Ca2CoOsO6 (P21/c): theory against experiment

Net moment. Measurements give 0.177 μB (saturation moment per atom, powder, 5 K, SQUID hysteresis loop to 5 T). Calculations give 0.1 μB/atom with PBE+U, 0.3 μB/atom with r2SCAN and 0.1 μB/atom with r2SCAN+U.